DFT results

## strontium hexafluorosilicate(100) (space group Fm-3m, cubic)
r2SCAN+rVV10 results
remark: about 0.9 eV less on a face of like energy
ionisation potential from a semi-local functional: 9.57 eV
E_vac − E_CBM (semilocal DFT): 1.72 eV

## Sn(SCN)F (space group Pnma, orthorhombic), silver in an interstitial position
the study of a defect (r2SCAN+rVV10, against HSE06's band edges) results
defect formation energy (DFE) with E_F at the center of the band gap, under defect-favoring growth conditions: 1.28 eV
energy to form the interstitial from its elemental reservoir at a mid-gap Fermi level: 1.28 eV

## LuCrB4 (space group Cmmm, orthorhombic), no spin
r2SCAN+rVV10 results
formation energy: -0.71 eV per atom

## AlVW2O8 (space group P2/c, monoclinic)
r2SCANh results
magnetization M: 0.00 μ_B/atom

## BiTiNbO6 (space group P1)
r2SCAN+rVV10 results
shear modulus: 61 GPa
Young modulus: 157 GPa

## Zr4Co2In5 (space group P2/m)
r2SCAN results
magnetization M: 0.00 μ_B/atom

## HP3-silicon disulfide, anion: S
r2SCAN results
hydrolysis energy (forming H2S): -1.23 eV per H₂O

## InMo6S8 Chevrel phase(01-12)
r2SCAN results
surface energy per unit area: 0.51 J m-2

## manganese(III) fluoride (space group C2/c, monoclinic)
r2SCAN+U results
volume per atom: 12.7 Å³ per atom
lab value: volume = 12.55 Å³/atom (diffraction)

## β-lead(II) oxide (space group Pbcm, orthorhombic), substitutional thallium on the lead site
the study of a defect (r2SCAN+rVV10, against HSE06's band edges, with one trapped carrier's self-interaction removed) results
defect formation energy (DFE) with E_F at the center of the band gap, under defect-favoring growth conditions: 0.25 eV

## Ce7Ga (space group Fm-3m)
r2SCAN results
volume per atom: 24.9 Å³ per atom

## β-NiZn (space group Pm-3m, cubic)
r2SCAN results
v_F (rms): 7.16 10⁵ m/s
ω_p,a: 6.49 eV
ω_p,b: 6.49 eV
unscreened plasma frequency along c: 6.49 eV

## MgHfN2 (space group I41/amd)
HSE06 results
electron complexity factor (HSE06): 1.5
smallest principal electron effective mass (HSE06): 0.20 mₑ
largest principal electron effective mass (HSE06): 1.28 mₑ
HSE06 minimum direct CB1–CB2 splitting near the CBM: 2.28 eV
assured N_v*K* for electrons (HSE06): 1.5
assured HSE06 electron DOS effective mass: 0.36 mₑ

## Ta3Te2(001) (space group P-4m2, tetragonal)
r2SCAN+D4 results
E_vac − E_F: 4.68 eV

## Sr3Mg8Cr(PO4)8 (space group P-1, triclinic)
PBE0 results
remark: the magnetic order is undecided
magnetization M: 0.08 μ_B/atom

## Cu2SBr (space group I-42d, tetragonal)
HSE06+D3 results
formation energy: -0.21 eV per atom

## NiPdTe (space group P21/m, monoclinic)
r2SCAN results
volume per atom: 16.7 Å³ per atom

## TiAlSi (space group Cmcm, orthorhombic), no spin
r2SCAN results
ρ_calc: 3.83 g/cm^3
E_coh: 4.82 eV per atom
N(E_F): 0.366 per eV per atom

## Ba3Ta2O7 (space group I4/mmm), (001) surface
r2SCAN results
surface energy per unit area: 0.44 J m-2

## Ca2PbO4 (space group Pbam)
HSE06 results
calculated electronic band gap: 2.75 eV
lab value: optical gap = 2.94 eV (from a Tauc plot, at an unstated temperature, by diffuse reflectance, on a powder)

## Hf3GeO8 (space group I-42m, tetragonal)
HSE06 results
minimum vertical separation between the two lowest conduction bands near the CBM (HSE06, up to 5 eV): 0.01 eV

## Y3Se2 (space group Pnma, orthorhombic)
r2SCAN results
K_0: 74 GPa

## low-temperature clinopyroxene LiVSi2O6
r2SCAN+U results
ρ_calc: 3.38 g/cm^3
formation energy with respect to competing phases: -15 meV/atom

## BaSr3Zr4O12 (space group Pm)
r2SCAN results
K_0: 158 GPa

## Sc6Ni2Ge(110) (space group Immm, orthorhombic), no spin
r2SCAN results
surface energy per unit area: 1.30 J m-2

## RhSnS (space group P21/c)
G0W0 from r2SCAN (with r2SCAN's spin-orbit coupling added) results
calculated min. direct gap (G0W0, incl. SOC): 0.76 eV
calculated direct QP gap minus fundamental QP gap (G_0W_0, SOC included): 0.20 eV

## Ti2Ge3(150) (space group Cmce, orthorhombic)
r2SCAN results
surface energy per unit area: 1.35 J m-2

## Y3AgGa3 (space group C2/m, monoclinic), neutral gallium vacancy defect, Ga-rich
r2SCAN results
E_f: 1.89 eV

## Zr2PbC (space group P63/mmc, hexagonal)
r2SCAN+rVV10 results
magnetization M: 0.00 μ_B/atom

## Cu2MgSiSeS3 (space group Cm, monoclinic)
r2SCAN results
ρ_calc: 3.81 g/cm^3
formation energy with respect to competing phases: 14 meV/atom
E_coh: 3.98 eV per atom

## LiIrIn2 (space group Fm-3m), (100) surface
r2SCAN results
surface energy per unit area: 1.06 J m-2

## Ti3NbN4 (space group Pm-3m, cubic)
r2SCAN results
mean E_vac for a set of vacancies: 0.59 eV